Calculated properties

| formula | symmetry | measured | method | remark | mean atomic volume [Å3/atom] |
|---|---|---|---|---|---|
| layered Li2MnO3 | - | volume = 8.32 Å³/atom (diffraction) | GGA-PBEsol | not the ground state | 8.1 |
| rhombohedral lithium manganese oxide (LiMn5O8) | R3m | - | PBE+U | - | 11.2 |